DFT results

Formula, Symmetry, System, observed, Theory, Remark, Result
CrTiSi3C5, P3m1, -, -, PBEsol+DMFT, -, largest long-lived d-shell local moment in the paramagnetic state 1.809 μ_B; largest instantaneous d-shell magnetic moment 2.428 μ_B
Bi2PbSnO6, R-3, -, -, BLYP, -, E_f -1.23 eV atom⁻¹
GeBiTe3, P-31m, -, -, evGW0@r²SCAN, -, computed band gap 0.89 eV
RuIrGa2, Fm-3m, -, -, DFT-PBEsol, -, ρ 13.29 g/cm^3; average nearest-neighbor distance 2.599 Å; length of lattice vector a 6.002 Å; mean Ru-site bond distance (CN = 8) 2.599 Å
In3GaAlSb5, Cm, -, -, PBE0, -, mean atomic volume 32.4 A^3/atom
GeO2, Pnma, -, "GeO2 (P42/mnm): thermal conductivity 52.9 W/(m K) (film, 1100 nm, along c, 300 K, time-domain thermoreflectance)", PET-OMat-S (machine-learned potential), -, isotropic average of the lattice thermal conductivity tensor at room temperature 10.32 W/m·K; isotropic average of the lattice thermal conductivity tensor at room temperature in the absence of isotopic disorder 10.46 W/m·K
Cd2HgSTe2, I-4m2, -, -, DFT-PBEsol, -, wavenumber of the lowest-lying optical phonon at the Brillouin zone centre (negative if imaginary) 22.44 cm^-1; isotropic average of the lattice thermal conductivity tensor at room temperature 1.603 W/m·K; lattice thermal conductivity κ_⊥ (normal to c) at room temperature 1.837 W/m·K; isotropic average of the lattice thermal conductivity tensor at room temperature in the absence of isotopic disorder 1.615 W/m·K
NbO, Pm-3m, -, -, HSE03, -, DOS near E_F (about ±0.2 eV) 0.280 states/eV per atom
MoIrGe, F-43m, -, -, LDA (VWN), -, computed band gap 0.00 eV
IrTeCl, P3m1, -, -, DFT (LDA), without LO-TO splitting, highest Γ-point phonon frequency 227 cm^-1
Sr2CaRuSe6, I4/m, -, -, rev-vdW-DF2, -, mean atomic volume 25.8 A^3/atom
TaNi6Sn, P4/mmm, -, -, HISS, -, mean atomic volume 12.0 A^3/atom
MnFe2, Cmcm, +2.4% biaxial strain in the (100) plane, -, PET-OMat-S (machine-learned potential), -, wavenumber of the lowest-lying optical phonon at the Brillouin zone centre (negative if imaginary) 127.0 cm^-1
Sc3AlO6, P-3m1, -, -, mTASK, -, hole effective mass (harmonic mean over directions) 1.017 m0
NbIr2, I4/mmm, -, -, BLYP, doubtful: the cell is unstable against strain in DFT, second-order elastic constant C11 213.5 GPa; second-order elastic constant C12 307.5 GPa; second-order elastic constant C13 188.4 GPa; second-order elastic constant C33 306.1 GPa; second-order elastic constant C44 68.79 GPa
VCoGe, P63/mmc, -1.6% biaxial strain in the (0001) plane, -, PET-OMAD-S (machine-learned potential), -, wavenumber of the lowest-lying optical phonon at the Brillouin zone centre (negative if imaginary) 87.01 cm^-1
CaRhSi, P4/nmm, -, -, SevenNet-0 (machine-learned potential), -, second-order elastic constant C44 28.98 GPa; isotropic Poisson ratio (VRH) 0.286; longitudinal acoustic velocity (polycrystalline average) 4.694 km/s; transverse sound velocity v_t of the polycrystalline aggregate 2.571 km/s; elastic Debye temperature θ_D 313.5 K
Pd4Zn3Al, I4/mmm, -, -, TM, doubtful: the cell isn't fully relaxed, E_f -0.64 eV atom⁻¹
W5Mo, P4/mmm, -, -, DFT-PBEsol, -, DOS near E_F (about ±0.2 eV) 0.496 states/eV per atom
Mg2TaN3, Cmc2_1, -, -, DFT (LDA), doubtful: it includes the strain energy of another functional's geometry, E_f -1.34 eV atom⁻¹
BiSbGeO5, Cm, -, -, EV93, -, ε_∞ (isotropic average) 4.769; n_∞ (orientational average) 2.184
BaWF6, Fm-3m, -, -, PET-MAD-S 1.6 (machine-learned potential), -, mean atomic volume 24.0 A^3/atom
TaWMo2As4, Amm2, at the lattice parameters of TaWMo2P4, -, DFT-PBEsol, -, bulk resistivity at room temperature 17.9 micro-ohm cm
B19 WIr, -, -, volume 14.78 Å³/atom (diffraction), optB88-vdW, -, mean atomic volume 15.2 A^3/atom
PdTeIBr, P2_1/m, -, -, rVV10, -, mean atomic volume 29.5 A^3/atom
YLa2Ga3, P4/mmm, -, -, hybrid DFT (HSE06), -, wavenumber of the lowest-lying optical phonon at the Brillouin zone centre (negative if imaginary) 69.40 cm^-1
Pb3Sn2SeTe4, I4mm, +1.2% uniaxial deformation along [100], -, PET-OMAD-S (machine-learned potential), -, strain energy 0.459 meV atom⁻¹; uniaxial stress (tension positive) 0.393 GPa
AlGaTa2O8, Cm, -, -, DFT (r2SCAN), -, wavenumber of the lowest-lying optical phonon at the Brillouin zone centre (negative if imaginary) 91.86 cm^-1; ε_∞ (isotropic average) 3.795; n_∞ (orientational average) 1.948
MnFeCoSn, Pmmm, at the lattice parameters of MnCoRuSn, -, DFT-PBEsol, -, wavenumber of the lowest-lying optical phonon at the Brillouin zone centre (negative if imaginary) 75.70 cm^-1
Hf2IrAg, P4/mmm, -, -, hybrid DFT (HSE06), -, mean atomic volume 18.4 A^3/atom
Lu2In2GaN5, R-3m, -, -, DFT-PBEsol, -, mean atomic volume 12.1 A^3/atom
CdSn2IBr5, Cm, -, -, hybrid DFT (HSE06), doubtful, hole effective mass (harmonic mean over directions) 1.036 m0